Computed values

SmEr3S6 (P21/m); DFT (r2SCAN); electrons per atom (filled shells, Sm 5d): 1.8; electrons per atom (filled shells, Er 5d): 1.8; electrons per atom (filled shells, S 3p): 4.7; band centre from the valence band top (filled shells, S 3p): -2.25 eV
La4Cu6MnS10 (P-1); DFT (r2SCAN); electron mass (at 23° from the normal to the bc plane): 3.5 m_e; electron mass (at 8° from b): 6.9 m_e; electron mass (at 10° from [101]): 11 m_e
Rb4Mn3F10 (I4/mmm); hybrid DFT (HSE06); calculated least direct gap: 5.29 eV
PbCd3Cl8 (R-3m); r2SCAN+rVV10; volume: 26.2 Å³/atom
Co2TiSn (P63/mmc); DFT (r2SCAN); volume: 14.5 Å³/atom [expt.: Co2TiSn (Fm-3m): volume 13.96 Å³/atom (diffraction)]
NbFeNiRu (Pmmm); DFT (r2SCAN); elastic constant (C11): 336 GPa; elastic constant (C12): 211 GPa; elastic constant (C13): 171 GPa; elastic constant (C22): 293 GPa; elastic constant (C23): 166 GPa; elastic constant (C33): 262 GPa
Sr5RhAg2 (C2/c); DFT (r2SCAN); electrons per atom (filled shells, Rh 4d): 9.2; band centre from the Fermi level (filled shells, Rh 4d): -1.56 eV; electrons per atom (filled shells, Ag 4d): 9.9; band centre from the Fermi level (filled shells, Ag 4d): -4.96 eV
Ni3Sn-type LaAl3 (P63/mmc); DFT (r2SCAN); unscreened plasma energy of free electrons: 3.58 eV; least unscreened plasma energy over polarisations: 2.70 eV; lowest plasmon: 13.32 eV; plasmonic quality −ε1/ε2 at 633 nm: 0.12; sunlight absorbed by an opaque piece: 38 %; daylight through a 10 nm film: 16 %
U2Co2Sn (P4/mbm); DFT (r2SCAN); mean Bader charge (U): 1.09 e; mean Bader charge (Co): -0.85 e; mean Bader charge (Sn): -0.48 e
Ti3Cu4Si6 (I4/mmm); DFT (r2SCAN); elastic constant (C11): 246 GPa; elastic constant (C12): 104 GPa; elastic constant (C13): 94.3 GPa; elastic constant (C33): 222 GPa; elastic constant (C44): 97.8 GPa; elastic constant (C66): 117 GPa
Ag2CdMnBr6 (R3); r2SCAN+U+rVV10; electron effective mass: 0.26 m_e
Mg2Ag7Al2 (Imm2); DFT (r2SCAN); states at the Fermi level per eV per atom of its element (Ag 4d): 0.029; states at the Fermi level per eV per atom of its element (Al 3p): 0.33
NiRh2F12 (P-1); r2SCAN+U+rVV10; bulk modulus: 31 GPa
Sr3N2 (R-3); DFT (r2SCAN); interband ε2 (0.5 eV): 2.3; interband ε2 (0.75 eV): 2.7; interband ε2 (1 eV): 2.7; interband ε2 (1.25 eV): 2.8; interband ε2 (1.5 eV): 3.3; interband ε2 (2 eV): 5.3
CaY2Mg2 (Cmcm); DFT (r2SCAN); bulk modulus: 36 GPa
Li3LuAs2 (P-3m1); DFT (r2SCAN); mean Bader charge (Li): 0.85 e; mean Bader charge (Lu): 1.79 e; mean Bader charge (As): -2.17 e
Zr6Pd16Al7 (Fm-3m); DFT (r2SCAN); electrons per atom (filled shells, Zr 4d): 2.8; band centre from the Fermi level (filled shells, Zr 4d): -2.27 eV; electrons per atom (filled shells, Pd 4d): 9.3; band centre from the Fermi level (filled shells, Pd 4d): -3.63 eV; electrons per atom (filled shells, Al 3p): 2.3; band centre from the Fermi level (filled shells, Al 3p): -3.39 eV
ScZrB24 (R-3m); DFT (r2SCAN); plasma frequency: 5.23 eV; rms Fermi velocity: 9.64 ×10⁵ m/s; resistivity times mean free path: 17.6 ×10⁻¹⁶ Ω m²; lowest plasma frequency: 4.75 eV; highest plasma frequency: 5.46 eV; resistivity times mean free path along best axis: 16.3 ×10⁻¹⁶ Ω m²
Nb4Ni5Sn5 (I-4); DFT (r2SCAN); elastic constant (C16): 1.2 GPa
Ti2Se3S (Pm); r2SCAN+rVV10; plasmonic quality −ε1/ε2 at 633 nm: 0.20; sunlight absorbed by an opaque piece: 58 %; daylight through a 10 nm film: 51 %; width of hyperbolic range: 0.00 eV; mean interband ε2 from 800 to 2500 nm: 14
YNb2O6 (C2/m); DFT (r2SCAN); electrons per atom (filled shells, Y 4d): 1.1; band centre from the Fermi level (filled shells, Y 4d): -6.37 eV; electrons per atom (filled shells, Nb 4d): 2.7; band centre from the Fermi level (filled shells, Nb 4d): -6.70 eV; electrons per atom (filled shells, O 2p): 4.9; band centre from the Fermi level (filled shells, O 2p): -6.08 eV
GdPd2In (Fm-3m); DFT (r2SCAN); interband ε2 (3 eV): 7.9; interband ε2 (5 eV): 7.6
Ca4TbO(BO3)3 (Cm); DFT (r2SCAN); electron mass (at 6° from c): 0.46 m_e; electron mass (along b): 0.74 m_e; electron mass (at 6° from the normal to the bc plane): 1.1 m_e
C30H24CdN4O8 (P-1); r2SCAN+rVV10; electron density of states mass: 6.6 m_e; effective density of conduction states at 300 K: 4.2e+20 per cm³; distance to the next conduction band: 0.56 eV; hole density of states mass: 13 m_e; effective density of valence states at 300 K: 1.1e+21 per cm³; distance to the next valence band: 0.02 eV